Formula & Symmetry & System & Theory & Remark & Result & measured \\
\hline
TaTi₂VSi₄ & Pmm2, No. 25 & constrained to the HfTi₂VSi₄ lattice & PBEsol & - & theoretical bandgap energy 0.00 eV & - \\
Nb2Si2Ge3C & Fmm2 & - & rev-vdW-DF2 & doubtful: it includes the strain energy of another functional's geometry & enthalpy of formation 0.27 eV atom⁻¹ & - \\
LiIrAu & Imma & -2.4% uniaxial strain along [100] & PBEsol & - & a 4.757 Å; cell parameter along the b axis 5.450 Å; cell length c 7.877 Å; volumetric mass density 12.88 g/cm^3; average nearest-neighbor distance ⟨d_NN⟩ 2.646 Å; minimum first-shell distance around Ir 2.379 Å & - \\
Si₇C₆Ge & R3m, No. 160 & pressure: 4 GPa & rev-vdW-DF2 & - & dilatation ΔV/V -2.774 % & - \\
GeSiN₂O & Cc, No. 9 & under biaxial strain of +1.5% in the (001) plane & PBEsol & - & a 9.282 Å; cell parameter along the b axis 5.733 Å; cell length c 4.974 Å; volumetric mass density 3.632 g/cm^3; average nearest-neighbor distance ⟨d_NN⟩ 1.705 Å; minimum first-shell distance around O 1.635 Å & - \\
Ba₃SnNb₂O₉ & P3̄m1, No. 164 & - & SevenNet-l3i5 (machine-learned potential) & - & enthalpy of formation -2.55 eV atom⁻¹ & - \\
Co₆AsP & C2, No. 5 & under biaxial strain of -0.5% in the (010) plane & PET-OMat-S (machine-learned potential) & - & atomic volume 11.3 Å^3/atom & - \\
Cu₂NI & C2, No. 5 & - & PBE+D3(BJ) & - & density of states N(E) averaged over approximately E_F ± 0.2 eV 0.673 states/eV per atom; average v_F 3.331 10⁵ m/s & - \\
AuGa₂ & P4/mmm, No. 123 & - & r2SCAN & - & theoretical bandgap energy 0.00 eV & AuGa2 (CaF2 type, Fm-3m): band gap 0 eV (a metal, no gap) \\
ferberite (FeWO₄) & - & - & PBEsol & - & minimum first-shell distance around W 1.824 Å; maximum distance from W to its first-shell neighbors 2.101 Å & - \\
Ga2O3 & R-3c & on the lattice of Al2O3 & PBE & - & bulk modulus K 357 GPa & unstrained Ga2O3 (R-3c): bulk modulus 220 GPa (powder, synchrotron X-ray diffraction in a diamond-anvil cell) \\
ZrTi₃Si₄ & Pm, No. 6 & under biaxial strain of +1.5% in the (001) plane & PET-OMat-S (machine-learned potential) & - & atomic volume 16.0 Å^3/atom & - \\